Calculated properties

Calculations on LiHo3Se4 in I4/mmm with r2SCAN yield a bulk modulus B of 76 GPa.
Calculations on CsIr4NdSi4 in P4mm with r2SCAN yield a bulk modulus B of 63 GPa.
With r2SCAN+rVV10, we obtain for InTa8Te in Cmcm a bulk modulus B of 138 GPa.
With r2SCAN, we obtain for Mg3Pt in P63/mmc a bulk modulus B of 77 GPa.
With r2SCAN, we obtain for As4Be8CdNi12Rb in Pmmm a bulk modulus B of 90 GPa.
Calculations on AsHf3S3 in P63/m with r2SCAN yield a bulk modulus B of 74 GPa.
With r2SCAN, we obtain for GeSiTa in P4/nmm a bulk modulus B of 170 GPa.
Calculations on F2Mg3N2Nd6O2Se6 in P-1 with r2SCAN yield a bulk modulus B of 84 GPa.
Calculations on Se5Te in C2 with r2SCAN+rVV10 yield a bulk modulus B of 22 GPa.
With r2SCAN+rVV10, we obtain for CH3NH3TlGe2Cl6 in P1 a bulk modulus B of 15 GPa.
With r2SCAN, we obtain for I4MgSn in P2/m a bulk modulus B of 10 GPa.
Calculations on CaHf3N4 in R-3m with r2SCAN yield a bulk modulus B of 225 GPa.
With r2SCAN, we obtain for AlZr8 in I4/mmm a bulk modulus B of 94 GPa.
Calculations on C2GaHf4 in Cmcm with r2SCAN yield a bulk modulus B of 175 GPa.
With r2SCAN+rVV10, we obtain for lead metasilicate in C2/c a bulk modulus B of 84 GPa. In the lab, PbSiO3 (P2/c) shows a bulk modulus of 52 GPa (synchrotron X-ray diffraction in a diamond anvil cell with helium).
With r2SCAN, we obtain for Ag5Nb8O24 in P1 a bulk modulus B of 147 GPa.
Calculations on As3Ge2Sn in C2/m with r2SCAN+rVV10 yield a bulk modulus B of 32 GPa.
Calculations on CdGe3Se4 in R3m with r2SCAN+rVV10 yield a bulk modulus B of 47 GPa.
Calculations on iron germanide in Immm with r2SCAN yield a bulk modulus B of 122 GPa. Measurements on FeGe (cubic B20, P213) find a bulk modulus of 130 GPa (295 K, high-pressure synchrotron powder diffraction).
Calculations on magnesium metavanadate in C2/c with r2SCAN yield a bulk modulus B of 60 GPa.
Calculations on Na2AgSb in Cmcm with r2SCAN yield a bulk modulus B of 27 GPa.
With r2SCAN, we obtain for Sr5CuIn2 in Ima2 a bulk modulus B of 25 GPa.
Calculations on samarium borate in Pnma with r2SCAN yield a bulk modulus B of 129 GPa.
With r2SCAN+rVV10, we obtain for SrPbSeS in P4/mmm a bulk modulus B of 54 GPa.
With r2SCAN, we obtain for Fe3GaSi2 in P6/mmm a bulk modulus B of 150 GPa.
Calculations on Al2Au6Mn in P-62m with r2SCAN yield a bulk modulus B of 141 GPa.
Calculations on In3Se in R-3m with r2SCAN+rVV10 yield a bulk modulus B of 42 GPa.
With r2SCAN+rVV10, we obtain for cubic boron arsenide a bulk modulus B of 143 GPa. Measurements on it find a bulk modulus of 148 GPa (cubic).
With r2SCAN, we obtain for Ba5SrO6 in C2/m a bulk modulus B of 78 GPa.
Calculations on yttrium sesquitelluride in C2/m with r2SCAN+D4 yield a bulk modulus B of 26 GPa.
With r2SCAN+U+rVV10, we obtain for Na3Cu(NO3)4 in R-3 a bulk modulus B of 43 GPa.
With r2SCAN, we obtain for Nb3Ni2Si in Fd-3m a bulk modulus B of 199 GPa.